HSE06 hybrid DFT gives tetragonal Ru₆Nb₂Ta₃Ni (space group P4mm, No. 99) a density of states within about 0.4 eV of the Fermi energy of 0.420 states/eV per atom.
SOGGA predicts that monoclinic ordered MnTe₀.₃₇₅Se₀.₆₂₅ (space group Cm, No. 8) (at the lattice parameters of Zn₈Te₃Se₅) has a density of states within about 0.4 eV of the Fermi energy of 0.927 states/eV per atom, a spin polarization near E_F of -9.59 % and a largest local magnetic moment (spin contribution) of 4.123 μ_B.
HSE06 hybrid DFT predicts that tetragonal AlCo₂Zr (space group P4/mmm, No. 123) (ordering with P4/mmm symmetry, 67% of pairs unlike) has a density of states within about 0.4 eV of the Fermi energy of 0.241 states/eV per atom, a spin polarization near E_F of 55.34 % and a largest local magnetic moment (spin contribution) of 1.140 μ_B.
HSE12s gives monoclinic Pt₃Co₇Fe₂ (space group Cm, No. 8) (-1% equibiaxial strain in (001)) a density of states within about 0.4 eV of the Fermi energy of 0.277 states/eV per atom, a spin polarization near E_F of -27.38 % and a largest local magnetic moment (spin contribution) of 3.561 μ_B.
r2SCAN meta-GGA predicts that orthorhombic Al₃Cu₃Ni₃NbTi₂ (space group Imm2, No. 44) (at 5 gigapascals) has a density of states within about 0.4 eV of the Fermi energy of 0.340 states/eV per atom.
HISS predicts that monoclinic ReTa₄Te₁₀ (space group Cm, No. 8) (-2% equibiaxial strain in (001)) has a density of states within about 0.4 eV of the Fermi energy of 0.315 states/eV per atom.
HSE06 hybrid DFT predicts that orthorhombic WNb₁₁ (space group Immm, No. 71) (at 20 gigapascals) has a density of states within about 0.4 eV of the Fermi energy of 1.017 states/eV per atom.
r2SCAN meta-GGA gives orthorhombic Ag₂CuAu₉ (space group Cmmm, No. 65) (at 4 gigapascals) a density of states within about 0.4 eV of the Fermi energy of 0.256 states/eV per atom.
HSE06 hybrid DFT gives trigonal Ta₄V₂C₃N₃ (space group P3m1, No. 156) (at the lattice parameters of V₂W₄C₃N₃) a density of states within about 0.4 eV of the Fermi energy of 0.420 states/eV per atom.
r2SCAN meta-GGA gives tetragonal Co₈Ta (space group I4/mmm, No. 139) (spin polarization neglected) a density of states within about 0.4 eV of the Fermi energy of 1.764 states/eV per atom.
BLYP predicts that monoclinic Mo₄Zr₄SiGe₃ (space group Pm, No. 6) has a density of states within about 0.4 eV of the Fermi energy of 0.495 states/eV per atom.
HSE12s gives SrCu4Sn2 (space group I4/mcm) (+2.4% biaxial strain in the (001) plane, other dimensions held) a density of states within about 0.4 eV of the Fermi energy of 0.259 states/eV per atom and a mean in-plane stress σ_∥ (positive = tensile) of 3.454 GPa.
optB88-vdW gives orthorhombic TaS₂ (space group Fmm2, No. 42) (relaxed from the Fmm2 structure) a density of states within about 0.4 eV of the Fermi energy of 0.642 states/eV per atom.
N12 gives orthorhombic CoCdF₅ (space group Immm, No. 71) (FM ordering) a density of states within about 0.4 eV of the Fermi energy of 0.544 states/eV per atom, a spin polarization near E_F of -50.23 % and a largest local magnetic moment (spin contribution) of 2.310 μ_B.
HSE06 hybrid DFT gives trigonal Al₅GaN₅Sb (space group P3m1, No. 156) (ε_biax = +2.25% in the (0001) plane, all other strains zero) a density of states within about 0.4 eV of the Fermi energy of 0.071 states/eV per atom.
AM05 predicts that orthorhombic AlIn₅As₃Sb₃ (space group Amm2, No. 38) has a density of states within about 0.4 eV of the Fermi energy of 0.354 states/eV per atom.
r2SCAN meta-GGA predicts that ferberite (WFeO₄) (space group P2/c, No. 13) (+2.25% equibiaxial strain in (001)) has a density of states within about 0.4 eV of the Fermi energy of 0.383 states/eV per atom, a spin polarization near E_F of -99.45 %, a largest local magnetic moment (spin contribution) of 3.697 μ_B, a strain-induced change in total energy of 8.412 meV per atom and a mean in-plane stress σ_∥ (positive = tensile) of 5.706 GPa. As measured, unstrained WFeO4 (P2/c) has an ordered moment of 4.75 μB (for Fe, 30 K, neutron powder diffraction).
HSE06 hybrid DFT gives cubic Co (space group P4₁32, No. 213) (-1.5% equibiaxial strain in (110)) a density of states within about 0.4 eV of the Fermi energy of 0.321 states/eV per atom, a spin polarization near E_F of -41.75 % and a largest local magnetic moment (spin contribution) of 2.047 μ_B. When unstrained Co (phase not stated) is measured, the ordered moment is 1.71 μB (for Co, spin moment, 3d plus 4s, neutron diffraction).
r2SCAN meta-GGA gives cubic NiPt₇ (space group Fm-3m, No. 225) (↑↓↑↓ spin stacking of (111) planes) a density of states within about 0.4 eV of the Fermi energy of 1.183 states/eV per atom and a largest local magnetic moment (spin contribution) of 1.078 μ_B.
DFT-LDA gives orthorhombic Zn₃Au₅PdMg₃ (space group Imm2, No. 44) (uniaxially strained by +1.5% along [100], zero transverse strain) a density of states within about 0.4 eV of the Fermi energy of 0.258 states/eV per atom.
DFT-LDA predicts that tetragonal Fe₂Au₂Sr₃O₅Se₂ (space group I4/mmm, No. 139) has a density of states within about 0.4 eV of the Fermi energy of 0.347 states/eV per atom, a spin polarization near E_F of -30.43 % and a largest local magnetic moment (spin contribution) of 2.988 μ_B.
HSE06 hybrid DFT gives monoclinic Bi₂In₈AsP₃ (space group Pm, No. 6) a density of states within about 0.4 eV of the Fermi energy of 0.305 states/eV per atom.
r2SCAN meta-GGA predicts that monoclinic Al₃In₂Sc₂As₇ (space group Cm, No. 8) has a density of states within about 0.4 eV of the Fermi energy of 0.285 states/eV per atom.
DFT (PBEsol) gives monoclinic W₁₀O₂₉ (space group P2/m, No. 10) a density of states within about 0.4 eV of the Fermi energy of 0.117 states/eV per atom.